Simulation summary

According to PBE, a freestanding sheet of ordered WS1.5Se0.5 has a calculated lowest direct band-gap energy E_dir of 1.897 eV.
According to HSE06, monoclinic ordered Si0.5Ge0.5 in Cm, No. 8 (+2% equibiaxial strain in (001)) has a calculated bandgap energy of 0.85 eV. In the lab, Si0.5Ge0.5 (alloy, amorphous) shows an optical gap of 1.45 eV (film, hydrogenated a-Si,Ge:H, about 50 at.% Ge, glow discharge, Tauc plot).
According to PBEsol, tetragonal NbGe2 in I4/mmm, No. 139 (initial space group: Immm) (remark: doubtful: it includes the strain energy of another functional's geometry) has an energy per atom referenced to the Fddd structure of 32.53 meV per atom.
At the LDA level, MnCoNi6 in P4/mmm (-3% uniaxial strain along [110]) shows a net magnetic moment μ of 1.05 Bohr magnetons per atom.
According to PBE, orthorhombic AgCu5Sb2 in Amm2, No. 38 (-2% equibiaxial strain in (001)) has a maximum first-shell Sb–neighbour separation r_max of 3.363 Å and a strain perpendicular to the (001) plane of 3.403 %.
At the PET-OMat-S+D3(BJ) (machine-learned potential) level, tetragonal ordered In0.5Al0.5Sb in P-4m2, No. 115 shows a S-wave velocity of the polycrystalline material of 2.075 km s⁻¹ and a ΘD (elastic) of 217.4 K.
At the PET-OMat-S (machine-learned potential) level, hexagonal ZnTe in P63mc, No. 186 shows a volume of 29.5 Å³ per atom. As measured, ZnTe (F-43m) has a volume of 28.08 Å³/atom (diffraction).
At the PET-OMAD-S (machine-learned potential) level, MoReS2Te2 in Imm2 (-1% biaxial strain in the (001) plane) shows a volume of 21.2 Å³ per atom.
At the PBE level, orthorhombic Ga2PCl in Pmn21, No. 31 (remark: doubtful) shows a mean clamped-ion dielectric constant of 14.19 and a direction-averaged n(0) of 3.766.
According to PBEsol, a sheet of WNbS2Te2 has an enthalpy of formation of -0.57 eV per atom.
At the PBE+D3(BJ) level, Sn4C3Ge in P-4m2 shows a volume of 19.0 Å³ per atom.
At the PBE level, orthorhombic Ta2O5 in Pbam, No. 55 shows an energy per atom referenced to the Pmm2 structure of 12.85 meV per atom.
According to revPBE, MnFe2Ni in P4/mmm (remark: doubtful) has a net magnetic moment μ of 0.71 Bohr magnetons per atom.
According to RPBE+SOC, trigonal LaYO3 in P-3m1, No. 164 (+2.4% equibiaxial strain in (0001)) has a volume of 15.9 Å³ per atom.
At the PBE+U level, rhombohedral Y3Mn2Bi3O14 in R-3m, No. 166 shows a net magnetic moment μ of 0.00 Bohr magnetons per atom.
According to r²SCAN+rVV10, monoclinic Ti3IrSi4 in Pm, No. 6 has an electronic density of states near the Fermi level (within about 0.2 eV) of 0.487 states/eV per atom.
According to PBEsol, a freestanding sheet of ordered MnSe0.75Te0.25 (remark: doubtful) has a vacuum work function of 4.18 eV.
At the r²SCAN level, monoclinic TeMo3O12 in Pm, No. 6 (remark: doubtful) shows an electronic density of states near the Fermi level (within about 0.4 eV) of 0.069 states/eV per atom.
According to GW (G₀W₀@PBE), Sn2HfS5Se in P3m1 has a calculated bandgap energy of 1.40 eV.
At the PBEsol level, monoclinic Cu2InScO4 in P2/m, No. 10 (remark: doubtful) shows a harmonic mean of the directional hole effective masses of 3.884 m0.
According to PBEsol, monoclinic ordered CuIn0.75Al0.25O2 in P2/m, No. 10 (remark: without LO-TO splitting) has a highest phonon wavenumber at q = 0 (without LO–TO splitting) of 733 cm^-1.
According to LDA, BaPbZr2O6 in P4/mmm has a volume of 14.1 Å³ per atom.
At the vdW-DF-C09 level, rhombohedral Ti4Cr2AlSn in R-3m, No. 166 shows an electronic density of states near the Fermi level (within about 0.2 eV) of 0.507 states/eV per atom.
At the MACE-MPA-0 (machine-learned potential) level, ScZnAlO4 in R3m (-3% biaxial strain in the (0001) plane) shows a softest optical mode frequency at q = 0 (negative if unstable) of 105.2 cm^-1.